How well do first-principles methods describe orthorhombic HoAlO3?

Volume: measured: 10.16 Å³/atom (diffraction); 10.17 Å³/atom (diffraction) | calculated: r2SCANh 9.99 Å³/atom; r2SCAN+U 10.06 Å³/atom; HSE 10.04 Å³/atom; r2SCAN+rVV10 10 Å³/atom; r²SCAN 10.06 Å³/atom